First-principles data

Task: estimate the r²SCAN result for wurtzite silicon carbide (-3% uniaxial deformation along [0001]).
Answer: energy relative to the unstrained cell 17.21 meV/atom and uniaxial stress, positive in tension -17.89 GPa

Q: What does GGA-PBEsol give for W4SiC3 in #42?
A: The longitudinal speed of sound in a polycrystal is 6.308 km/s, the transverse speed of sound in a polycrystal is 3.544 km/s and the elastic Debye temperature is 520.0 K.

Q: What does GW (G₀W₀@HSE06) give for silica in #182?
A: The theoretical smallest direct gap is 9.294 eV.
Experiment gives SiO2 (P42/mnm) an optical gap of 8.75 eV (single crystal, 290 K, optical absorption threshold).

Task: estimate the HSE result for half-Heusler TaFeSb in #216 (under biaxial strain of +2.4% in the (111) plane, other dimensions fixed).
Answer: theoretical band gap 1.6 eV
As measured, unstrained TaFeSb (F-43m) has a band gap of 0.53 eV (room-temperature FTIR reflectance).

Task: estimate the HISS result for SrAg4P2 in #166 (remark: doubtful).
Answer: theoretical band gap 0.2 eV

Q: What does GFN1-xTB (tight binding) give for Ga2AlBAs4 in R3m?
A: The volume is 21 Å³ per atom.

Task: estimate the GGA-PBEsol result for La2ScZrP4 in #10 (using the Y2ScZrP4 cell parameters).
Answer: density of states within about 0.2 eV of the Fermi level 0.240 states/eV per atom

Task: estimate the rVV10 result for Ga2PbBr6 in R3.
Answer: bulk modulus 13 GPa

Task: estimate the HSE result for LiScCu4 in #216.
Answer: formation energy -0.1 eV per atom

Q: What does r²SCAN give for ZrVAl2 in #123 (using the TiVAl2 cell parameters) (remark: doubtful)?
A: The resistivity at 300 K is 16 μΩ cm.

Task: estimate the r²SCAN result for InGa3Al2As6 in #25.
Answer: formation energy -0.5 eV per atom

Task: estimate the PET-OMAD-S (machine-learned potential) result for SrY3Zn2 in P4/mmm.
Answer: bulk modulus 36 GPa

Q: What does GGA-PBEsol give for arsenopyrite-type RuSbS?
A: The volume is 18 Å³ per atom.

Task: estimate the r²SCAN result for bismuth selenide in #114.
Answer: volume 34 Å³ per atom
Experiment gives Bi2Se3 (R-3m) a volume of 28.38 Å³/atom (diffraction).

Q: What does AM05 give for Cs2Bi2O5 in #1?
A: The mean electron effective mass is 2.33 electron masses.

Q: What does GGA-PBEsol give for TiGe2O6 in #162?
A: The mean electron effective mass is 1.16 electron masses.